Compound & Symmetry & System & Method & Remark & Result & experiment \\
\hline
hexagonal CsIrTe2 & #194 & - & r2SCAN & - & theoretical density 7.787 g/cm3; avg. NN distance rNN 2.969 Å; lattice constant a 4.157 Å; c 16.54 Å; avg. NN distance at the Te site (3 neighbors) 2.712 Å & - \\
tetragonal BeLiAgGeS4 & #82 & - & r2SCAN & - & V/N 19 Å³ per atom & - \\
rhombohedral NaLiSn2Cl6 & #146 & - & PET-MAD-S 1.6 (machine-learned potential) & without LO-TO splitting & highest Γ-point phonon frequency 277 cm^-1 & - \\
Al5As4Sb & I-4m2 & - & PET-OMAD-S (machine-learned potential) & without LO-TO splitting & highest Γ-point phonon frequency 374 cm^-1 & - \\
orthorhombic RuNO2F6 & #65 & at 6 GPa & PBEsol+SOC & doubtful: differences from other cells or methods may come from unequal k-meshes, smearings or other settings & largest single-site spin moment (m_max) 2.030 μB & - \\
tetragonal ScSbO4 & #88 & - & MACE-MPA-0 (machine-learned potential) & - & lowest ω_opt(Γ) (< 0 if imaginary) -99.27 cm^-1 & - \\
rhombohedral In4AlNSb4 & #160 & - & LAK & - & N(E) within ~0.2 eV of EF 0.138 states/eV per atom & - \\
Be4SO3 & Amm2 & -2% biaxial strain in the (001) plane & r2SCAN & - & lattice constant a 2.837 Å; b-axis lattice constant 6.552 Å; c 7.428 Å; theoretical density 2.793 g/cm3; avg. NN distance rNN 1.674 Å; distance from beryllium to the closest atom in its first coordination shell 1.586 Å & - \\
monoclinic ZnPbSn2Te4 & #10 & - & r2SCAN & - & ΔEf -0.3 eV/atom & - \\
monoclinic Th4SiGe3Se4 & #12 & - & HISS & doubtful: the cell and its end members may not have kept one structure & ΔE_mix vs. I4/mmm ThSiSe and I4/mmm ThGeSe 1.233 meV per atom & - \\
tetragonal ordered AlAs0.5Sb0.5 & #115 & -2.4% (001) biaxial strain & HSE06 & - & V/N 25 Å³ per atom & - \\
orthorhombic Sc2ZrO & #65 & - & SevenNet-0 (machine-learned potential) & doubtful: it relaxed to a cell whose proportions differ from the given one's by over 8% & bulk modulus 141 GPa & - \\
Ni2Ga2Al & P-3m1 & - & HSE06 & without LO-TO splitting & highest Γ-point phonon frequency 352 cm^-1 & - \\
orthorhombic SrMgAl4 & #65 & - & HISS & - & calculated E_gap 0.0 eV & - \\
Rh2AgGe & P4/mmm & - & PBEsol & - & C13 179.5 GPa; C33 254.3 GPa; C44 93.68 GPa; isotropic Poisson ratio (VRH) 0.391; polycrystalline longitudinal sound velocity 4.905 km/s; shear sound speed (polycrystalline) 2.073 km/s & - \\
orthorhombic BaSrCaF6 & #44 & - & r2SCAN & - & orientationally averaged electronic relative permittivity εr,∞ 2.225; isotropically averaged refractive index n(λ → ∞) 1.492 & BaSrCaF6 (alloy, Fm-3m): refractive index = 1.4527 (at 633 nm, prism refractometer) \\
tetragonal ZnPdCuSn & #119 & - & r2SCAN & - & V/N 15 Å³ per atom & - \\
monoclinic HfTiGeSi3 & #5 & - & LDA & - & V/N 15 Å³ per atom & - \\
cubic Sc2CuSn & #216 & - & PBEsol & - & ΔEf -0.1 eV/atom & - \\
tetragonal AuCu2AsTe4 & #121 & in the AgCu2AsTe4 lattice & r2SCAN & - & lowest ω_opt(Γ) (< 0 if imaginary) 34.87 cm^-1 & - \\
tetragonal Cu4Si & #87 & - & PBEsol & - & C33 209.6 GPa; C44 81.77 GPa; isotropic Poisson ratio (VRH) 0.351; polycrystalline longitudinal sound velocity 5.443 km/s; shear sound speed (polycrystalline) 2.604 km/s; elastic-constant Debye temperature TD 386.7 K & - \\
tetragonal Fe3Cu4Ga & #123 & - & r2SCAN & - & V/N 12 Å³ per atom & - \\
trigonal Li2BaCaAs2 & #164 & - & r2SCAN & - & direction-averaged hole mass mh (harmonic mean) 0.238 m_0 & - \\
triclinic CuAgHgSiSeTe3 & #1 & - & PET-OMAD-S (machine-learned potential) & - & ΔEf -0.1 eV/atom & - \\
wolframite-type ScTaO4 & #13 & uniaxial strain ε = -2% along [100] & PET-OMat-S+D3(BJ) (machine-learned potential) & - & strain-induced change in total energy 2.193 meV per atom; axial stress under uniaxial loading (tensile positive) -2.934 GPa & - \\
V6Mo & R-3 & - & r2SCAN+rVV10 & - & V/N 13 Å³ per atom & - \\
monoclinic LiCu2VSe2S2 & #3 & - & PBEsol & doubtful & direction-averaged hole mass mh (harmonic mean) 0.669 m_0 & - \\
rhombohedral PbGe9 & #160 & - & HSE06 & - & V/N 25 Å³ per atom & - \\
monoclinic Ag4TiTe2S2 & #5 & - & PBEsol & - & ΔEf -0.4 eV/atom & - \\
orthorhombic In3GaAl2Sb6 & #25 & - & HSE06 & - & calculated minimum vertical band gap 0.890 eV & - \\
tetragonal Pb2CuO2F2 & #139 & - & optB86b-vdW+U & - & V/N 14 Å³ per atom & - \\
antiperovskite Mn3SnN & #221 & - & HSE06 & - & N(E) within ~0.4 eV of EF 0.323 states/eV per atom; spin polarization near the Fermi level 38.20 %; largest single-site spin moment (m_max) 4.217 μB & ordered moment = 2.5 μB (powder, for Mn, 250 K, neutron diffraction) \\